Calculated properties

Formula, Symmetry, Case, Functional, Mean atomic volume [Å3/atom], expt.
Ti4SnO10, P-1, -, DFT-HSE06, 10.7, -
LiPuBi, Pnma, -, DFT-r2SCAN, 25.3, -
K3In2Te4, P-1, -, DFT-r2SCAN, 43.2, -
Heusler ScPd2Al, -, -, DFT (LDA), 15.2, -
Sr2VO3, P-3m1, -, r2SCAN+U, 14.3, -
PbSn4Te5, R-3m, -, r2SCAN+rVV10, 32.2, -
SrNi2Sb2, I4/mmm, no spin, r2SCAN+rVV10, 20.9, -
Cu2MgSiSe3S, Pmn2_1, -, r2SCAN+rVV10, 20.8, -
MnFe6Ge6, P6/mmm, -, DFT-r2SCAN, 13.6, -
Sr3MgGeN4, Pnna, -, DFT-r2SCAN, 16.4, volume 16.37 Å³/atom (diffraction)
HfNi2Si2, I4/mmm, -, DFT-r2SCAN, 13.3, -
Hf3Ni4Ge2As2, Immm, no spin, r2SCAN+rVV10, 14.6, -
Hg4SiS6, Cc, -, DFT-HSE06, 24.1, volume 22.96 Å³/atom (diffraction)
Cs2K2Au, P4/mmm, -, DFT-r2SCAN, 70.9, -
Fe3B4, Immm, -, DFT-r2SCAN, 7.7, -
CrSnSbO6, P4_2nm, -, r2SCAN+U, 11.2, -